First-principles data

Cu10AlPt in P-62m | SCAN+rVV10 | V/N: 11.7 Å³ per atom
Fe6InSb in P4/mmm, +1.2% biaxial strain in the (001) plane | r2SCAN | V/N: 14.2 Å³ per atom
Li3AuTe2 in I4132 | SevenNet-0 (machine-learned potential) | V/N: 23.9 Å³ per atom
CdZnTe2 in P-4m2 | PBEsol | V/N: 31.0 Å³ per atom
full-Heusler CrCo2Ge | SevenNet-l3i5 (machine-learned potential) | V/N: 11.8 Å³ per atom
AlB4NP4 in R3m | PBEsol | V/N: 11.6 Å³ per atom
B8 AlAs, uniaxially strained by -1% along [0001] | HSE06 | V/N: 17.9 Å³ per atom [measured: unstrained AlAs (F-43m): volume 22.67 Å³/atom (diffraction)]
In6PBi2Sb3 in Cm | PET-OMat-S (machine-learned potential) | V/N: 35.9 Å³ per atom